At the DFT-HSE06 level, B2 uranium monoantimonide(110) surface (10.4 Å thick film) shows a computed Eg of 0.00 eV. In experiments on bulk USb (NaCl type, Fm-3m), the band gap is 0 eV (metallic, no gap). According to mBJ, the neutral V_Nb defect in half-Heusler IrNbGe (24-site supercell) (remark: doubtful) has a total magnetization of the cell of 0.333 Bohr magnetons and a highest spin moment of any atom of 0.063 Bohr magnetons. At the DFT-r2SCAN level, Sc5SiSeS3 (Cm) shows a D_calc of 3.772 g/cm^3, an average nearest-neighbour interatomic distance of 2.608 Å, a lattice constant a of 11.90 Å, a unit cell dimension b of 5.317 Å, a c-axis lattice parameter of 8.411 Å and an angle β between the conventional lattice vectors a and c of 134.9 deg. According to DFT-HSE06, V2TiC2(11-20) surface (R-3m) (8.8 Å thick film) has an electronic density of states near the Fermi level (within about 0.2 eV) of 0.372 states/eV per atom. According to vdW-DF2, In2GeTe6 (C2/c) has a conduction-band effective mass of 0.34 m_e. According to HISS, the (100) surface of K3H2F (Immm) (5.8 Å film) has a computed Eg of 3.74 eV. According to DFT-r2SCAN, CoIrTi4(101) surface (P4/mmm) (11.5 Å thick film) has an electronic density of states near the Fermi level (within about 0.2 eV) of 0.708 states/eV per atom, a DOS spin polarization near EF of 0.89 % and a highest spin moment of any atom of 1.282 Bohr magnetons. According to MACE-MPA-0 (machine-learned potential), CdZr2Mg2 (I4/mmm) has a mean atomic volume of 21.9 Å³ per atom. According to HISS, Sn2ZnHf6(10-10) surface (P-62m) (19.8 Å thick film) (remark: doubtful: it includes the strain energy of another functional's geometry) has a surface formation energy of 2.06 J m⁻². At the MACE-MPA-0 (machine-learned potential) level, Mn2TaTi3 (P4/mmm) shows a mean atomic volume of 14.6 Å³ per atom. At the HSE12s level, the Lu_Y defect in Ga4CuPt3Y2 (C222) (1 of 6 replaced) (remark: doubtful: the cells may differ in a second way, such as a distortion that only some of them made, so their differences needn't come from the stated change) shows an electronic density of states near the Fermi level (within about 0.4 eV) of 0.421 states/eV per atom. According to optB88-vdW, the (100) surface of K2SnBr4 (C2/m) (18.6 Å film) has a computed Eg of 2.50 eV. According to DFT-r2SCAN, the (10-10) surface of Ca2Cu3Ga (P63/mmc) (13.8 Å film) has an electronic density of states near the Fermi level (within about 0.2 eV) of 0.439 states/eV per atom. At the HSE03 level, the (11-20) surface of Ni2CuAl2 (R3m) (6.7 Å film) shows a computed Eg of 0.00 eV. At the DFT-HSE06 level, a slab cut parallel to the (100) plane of Pd8MnV2 (around 13 Å in thickness, indices relative to the ordered structure's axes, outermost Pd exchanged for Au) shows a net spin moment of 0.89 Bohr magnetons per atom. According to r²SCAN+rVV10, the Ag_Rh defect (6-fold site) in Rh7Yb4Sb6 (Im-3m) (1 of 14 replaced) has an electronic density of states near the Fermi level (within about 0.4 eV) of 3.768 states/eV per atom. According to vdW-DF, the (100) surface of MoIr8 (I4/mmm) (16.3 Å film) has a WF of 4.51 eV. At the DFT-r2SCAN level, the Na_Ta defect in L12 Rh3Ta (1 of 8 replaced) shows a lattice constant a of 3.866 Å, an average bond length at the dopant site (12 nearest neighbors) of 2.783 Å and a relative change in volume per atom of 0.209 %. According to PET-OMAD-S (machine-learned potential), In4ScY2La(11-20) surface (R-3m) (13.1 Å thick film) has a surface formation energy of 0.86 J m⁻². According to DFT-HSE06, the Fe_V defect (site 1 of 3) in V3TiO8 (P1) (1 of 9 replaced) has a substitution energy of 3.23 eV. According to DFT-PBEsol, a neutral In interstitial in La10In3Sb3 (P-62m) (32-atom cell, from the pure elements) has a formation energy of -1.10 eV. According to DFT-HSE06, HgCdMg4Se6 (P1) has a mean interatomic distance between mercury and its 4 nearest neighbouring atoms of 2.678 Å. According to DFT-r2SCAN, Hf5TiN6 (P2/m) has a lattice constant a of 5.497 Å, a unit cell dimension b of 3.179 Å and a c-axis lattice parameter of 7.754 Å. According to EAM (force field), mu-Co7Ta6 has a compression modulus of 170 GPa. According to DFT-HSE06, the neutral Cu_Cr defect in CrCu2Se4 (I-42m) (35-site supercell) has a computed largest energy gap near the Fermi level of 0.500 eV and a computed energy gap between occupied and unoccupied states of 0.000 eV. At the DFT-HSE06 level, the (110) surface of HfFeIrGa (F-43m) (6.5 Å film) (remark: doubtful: this k-mesh is coarse for a metal) shows a WF of 4.45 eV. According to DFT-PBEsol, AlSb (P63/mmc) has a mean atomic volume of 23.1 Å³ per atom. Measurements on AlSb (F-43m) find a volume of 28.86 Å³/atom (diffraction). According to SevenNet-l3i5 (machine-learned potential), Sr2RuH6 (Fm-3m) has a mean atomic volume of 12.4 Å³ per atom. In the lab, Sr2RuH6 (Fm-3m) shows a volume of 12.19 Å³/atom (diffraction). According to r²SCAN+SOC, tungsten mononitride (I41md) has an electronic density of states near the Fermi level (within about 0.4 eV) of 0.395 states/eV per atom. According to DFT-PBEsol, the neutral V_Mo defect (site 2 of 2) in Mo3Nb2N5 (P-6m2) (vs. pure elements, 40 atoms/cell) has a formation energy of 1.20 eV. According to vdW-DF3-opt1, Nb3CN2 (Cmc21) has an electronic density of states near the Fermi level (within about 0.4 eV) of 0.353 states/eV per atom. At the r²SCAN+D3(BJ) level, the Se_Te defect (site 3 of 8) in PtZr2HfTe8 (P3m1) (1 of 32 replaced) shows a substitution energy of -0.70 eV.